At the DFT-PBEsol level, ZrMoN2 (space group P-3m1, #164) shows a lattice constant a of 2.937 Å, a lattice constant c of 5.811 Å, a density of 8.231 g/cm³ and a mean distance to the nearest neighbour of 2.207 Å. At the DFT-PBE level, Ta3Fe3C (space group Fd-3m, #227) shows a lattice constant a of 11.39 Å. At the DFT-r2SCAN level, La2LuAlO6 (space group C2/m, #12) (uniaxial [001] strain of +1.6%) shows a lattice constant a of 9.739 Å, a lattice constant b of 5.588 Å, a lattice constant c of 5.764 Å, a density of 7.450 g/cm³, a mean distance to the nearest neighbour of 2.049 Å and a shortest distance from O to its first shell of neighbours of 1.920 Å. At the PBE+U level, K3CuCrO4 (space group Cmcm) shows a lattice constant a of 6.224 Å, a lattice constant b of 9.326 Å and a lattice constant c of 11.19 Å. According to DFT-PBEsol, Ba2CuSe3 (space group P-6, #174) has a lattice constant a of 7.391 Å, a lattice constant c of 4.882 Å, a density of 4.135 g/cm³ and a mean distance to the nearest neighbour of 2.589 Å. According to DFT-PBEsol, Co2OS (space group R-3m, #166) (collinear AFM, moments changing sign from one (0001) plane to the next) has a lattice constant a of 2.900 Å, a lattice constant c of 17.04 Å, a density of 6.661 g/cm³ and a mean distance to the nearest neighbour of 2.159 Å. At the DFT-PBEsol level, YbPd2Pb2 (space group I4/mmm) (at 4.5 GPa) shows a lattice constant a of 4.835 Å, a lattice constant c of 9.805 Å, a density of 11.59 g/cm³, a mean distance to the nearest neighbour of 2.796 Å, a shortest distance from Pb to its first shell of neighbours of 2.634 Å and a longest distance from Pb to its first shell of neighbours of 2.812 Å. At the DFT-PBEsol level, Zr4Al2CN (space group P-3m1) (-1.5% uniaxial strain along [11-20]) shows a lattice constant a of 3.256 Å, a lattice constant c of 14.43 Å, a density of 5.627 g/cm³, a mean distance to the nearest neighbour of 2.434 Å, a shortest distance from Al to its first shell of neighbours of 2.983 Å and a longest distance from Al to its first shell of neighbours of 3.256 Å. According to rev-vdW-DF2, PdSeS (space group P2_1/c, #14) (uniaxial [001] strain of +2%) has a lattice constant a of 5.783 Å, a lattice constant b of 7.147 Å, a lattice constant c of 5.766 Å, a density of 6.061 g/cm³, a mean distance to the nearest neighbour of 2.303 Å and a shortest distance from S to its first shell of neighbours of 2.112 Å. According to DFT-PBEsol, BaSrRu2O6 (space group Fm-3m, #225) has a lattice constant a of 7.891 Å, a density of 7.072 g/cm³ and a mean distance to the nearest neighbour of 2.136 Å. At the r2SCAN+D3(BJ) level, W4S5Se3 (space group Cm) (Cm order with 50% unlike pairs) shows a lattice constant a of 25.95 Å, a lattice constant b of 3.217 Å, a lattice constant c of 5.566 Å, a density of 8.274 g/cm³, a mean distance to the nearest neighbour of 2.433 Å and a β of the conventional cell of 102.0 °. At the DFT (LDA) level, Al2GaAs3 (space group I-4m2, #119) (under biaxial strain of +1% in the (110) plane) shows a lattice constant a of 3.988 Å, a lattice constant c of 17.05 Å, a density of 4.269 g/cm³, a mean distance to the nearest neighbour of 2.447 Å, a shortest distance from Al to its first shell of neighbours of 2.445 Å and a longest distance from Al to its first shell of neighbours of 2.449 Å. According to DFT-PBE, Sc2InAlN4 (space group Cm, #8) (P = 5 GPa) has a lattice constant a of 10.41 Å, a lattice constant b of 3.136 Å, a lattice constant c of 5.406 Å, a density of 5.490 g/cm³, a mean distance to the nearest neighbour of 2.155 Å and a shortest distance from N to its first shell of neighbours of 2.095 Å. According to DFT-PBE, FeB-type titanium monosilicide (uniaxial [001] strain of +1.5%) has a lattice constant a of 6.508 Å, a lattice constant b of 3.637 Å, a lattice constant c of 5.082 Å, a density of 4.193 g/cm³, a mean distance to the nearest neighbour of 2.496 Å and a shortest distance from Si to its first shell of neighbours of 2.411 Å. As measured, TiSi (Pnma) has a = 6.55, b = 3.64, c = 4.99 Å (published cell of synthetic TiSi, on the paper's own axes). As measured, unstrained TiSi (Pnma) has a density of 4.21 g/cm³ (X-ray). According to DFT-PBEsol, Ti4In2CO (space group P-3m1, #164) (under biaxial strain of -0.5% in the (0001) plane) has a lattice constant a of 3.076 Å, a lattice constant c of 13.91 Å, a density of 6.541 g/cm³, a mean distance to the nearest neighbour of 2.307 Å, a shortest distance from O to its first shell of neighbours of 2.099 Å and a longest distance from O to its first shell of neighbours of 2.099 Å. According to DFT-r2SCAN, MgCu2 (space group I4/mmm, #139) has a lattice constant a of 3.046 Å, a lattice constant c of 8.953 Å, a density of 6.053 g/cm³ and a mean distance to the nearest neighbour of 2.551 Å. In the lab, MgCu2 (Fd-3m) shows a density of 5.76 g/cm³ (single crystal, 298 K).